First-principles data

Crystal; Space group; System; Method; Remark; Result; measured
ordered CdSe₀.₅Te₀.₅; P4̄m2, No. 115; -; PBEsol; -; "theoretical density 5.749 g/cm3; average nearest-neighbor distance ⟨d_NN⟩ 2.695 angstrom; cell length a 4.458 angstrom; length of lattice vector c 6.269 angstrom; min. NN distance for Cd 2.664 angstrom"; -
GeSi₅C₆; P3m1, No. 156; -; PBE; -; mean atomic volume 10.8 Å^3/atom; -
Cu₂TlSe₂; I4/mmm, No. 139; -2.4% biaxial strain in the (100) plane; LDA (VWN); -; calculated bandgap energy 0.00 eV; -
In₂VPO₈; Amm2, No. 38; +1.2% biaxial strain in the (001) plane; PBEsol; -; mean atomic volume 13.0 Å^3/atom; -
YAg2InH8; I-4; -; PBEsol; -; "theoretical density 5.685 g/cm3; average nearest-neighbor distance ⟨d_NN⟩ 1.878 angstrom; cell length a 4.813 angstrom; length of lattice vector c 10.78 angstrom; mean bond length between the In site and its 4 nearest neighbours 1.840 angstrom"; -
BaSi (barium monosilicide); Cmcm, No. 63; -1.5% biaxial strain in the (001) plane; PBEsol; -; mean atomic volume 29.7 Å^3/atom; unstrained BaSi (Cmcm): volume = 30.97 Å³/atom (diffraction)
Sr2TiSnO6; I4/m; -1.6% uniaxial strain along [001]; CHGNet 0.3.0+D3(BJ) (machine-learned potential); -; "energy difference ΔE with respect to the unstrained lattice 2.064 meV atom⁻¹; uniaxial stress σ (positive in tension) -3.357 GPa"; -
ZrVN₂; P3̄m1, No. 164; -1.5% biaxial strain in the (0001) plane; PBEsol; without LO-TO splitting; highest Γ-point phonon frequency 602 1/cm; -
GeSiO4; Cmmm; -; HSE06@PBE; -; calculated E_g (direct) 5.044 eV; -
InAl2Sb3; I-4m2; -; LDA; doubtful; mean electronic dielectric constant ε_∞ 13.78; -
ScInGa₂Se₆; P3̄m1, No. 164; -; PBEsol; -; minimum optical phonon frequency ω_min at the Γ point (imaginary modes negative) 19.28 1/cm; -
Hf2Ta3C5; R-3m; -1% biaxial strain in the (0001) plane; PBEsol; -; "cell length a 3.148 angstrom; length of lattice vector c 39.30 angstrom; theoretical density 14.18 g/cm3; average nearest-neighbor distance ⟨d_NN⟩ 2.229 angstrom; shortest Ta–X distance (X in the first shell) 2.219 angstrom; longest center-to-vertex distance in the Ta coordination polyhedron 2.219 angstrom"; -
ordered Na₂MgSe₀.₅S₁.₅; Fmm2, No. 42; -; LDA; -; calculated E_g (direct) 2.420 eV; -
CsH₂SbO₄; P2₁, No. 4; -; PBE; -; Debye temperature derived from elastic moduli 170.8 K; -
Sr₂TiPbO₆; Fm3̄m, No. 225; -; PBEsol; -; "shear modulus (VRH average) 73.62 GPa; E_Hill 190.3 GPa; second-order elastic constant C11 285.1 GPa; second-order elastic constant C12 86.48 GPa; second-order elastic constant C44 60.17 GPa"; -
rock salt silver(I) chloride; -; +1.6% biaxial strain in the (111) plane; PBEsol; -; "energy difference ΔE with respect to the unstrained lattice 0.774 meV atom⁻¹; direction-averaged in-plane stress σ_ip (positive for tension) 0.408 GPa"; -
FeCoNi6; P4/mmm; -; MEAM (force field); -; mean atomic volume 11.1 Å^3/atom; -
hexagonal zirconium monophosphide; -; -; MACE-MPA-0 (machine-learned potential); -; minimum optical phonon frequency ω_min at the Γ point (imaginary modes negative) 95.14 1/cm; -
ordered Hf₀.₅Ti₀.₅SiC₂; P3m1, No. 156; -1.5% biaxial strain in the (0001) plane; GW (G0W0@PBE); -; calculated bandgap energy 1.44 eV; -
Pb3Ge5; Pm; -; rev-vdW-DF2; -; DOS within ~0.4 eV of E_F 0.207 states/eV per atom; -
SnSi₅Ge₆; Cm, No. 8; +1% uniaxial strain along [010], other dimensions held; PBEsol; -; "average nearest-neighbor distance ⟨d_NN⟩ 2.419 angstrom; shortest Si–X distance (X in the first shell) 2.380 angstrom; longest center-to-vertex distance in the Si coordination polyhedron 2.449 angstrom"; -
GeSe (germanium monoselenide); -; 2D form; PBEsol; -; hole eff. mass (directional harmonic avg.) 1.794 m₀; -
In8WSSe6; P3m1; -; r²SCAN+rVV10; -; "theoretical density 5.968 g/cm3; average nearest-neighbor distance ⟨d_NN⟩ 2.622 angstrom; cell length a 3.969 angstrom; length of lattice vector c 32.80 angstrom; mean bond length between the W site and its 3 nearest neighbours 2.464 angstrom"; -
ordered Sn₀.₈₇₅Si₀.₁₂₅; P3m1, No. 156; +1.5% biaxial strain in the (0001) plane; PBE0; doubtful; calculated bandgap energy 0.28 eV; -
InAlO₃; R3c, No. 161; +4.5% biaxial strain in the (0001) plane, other dimensions held; PBE+D3; -; average electron effective mass 0.22 m₀; -
RuVO₃; R3c, No. 161; -; PBE; doubtful; maximum local spin moment 1.207 μB; -
ordered W₀.₅Mo₀.₅S₁.₅Se₀.₅; P3m1, No. 156; -3.6% uniaxial strain along [0001]; HSE06@PBE; -; calculated bandgap energy 0.90 eV; -
TiMo₄Cr₃N₈; P3m1, No. 156; at 4 GPa; PBEsol; -; mean atomic volume 9.0 Å^3/atom; -
Hf₃S₄Se₂; -; 2D form; PBE; -; hole eff. mass (directional harmonic avg.) 0.222 m₀; -
AuSbTe₂; R3m, No. 160; -4.5% biaxial strain in the (11-20) plane; PBE; doubtful; energy difference ΔE with respect to the unstrained lattice 29.49 meV atom⁻¹; -
ordered W₀.₅Mo₀.₅Se₂; -; 2D form, +1.5% uniaxial strain in its plane, at right angles to a shortest lattice vector; PBE; -; ionization potential 5.23 eV; -
Co₃IrSi₄; R3, No. 146; -; GFN1-xTB (tight binding); -; "shear modulus (VRH average) 61.99 GPa; E_Hill 165.9 GPa; second-order elastic constant C11 258.5 GPa; second-order elastic constant C12 136.2 GPa; second-order elastic constant C13 130.5 GPa; second-order elastic constant C33 231.9 GPa"; -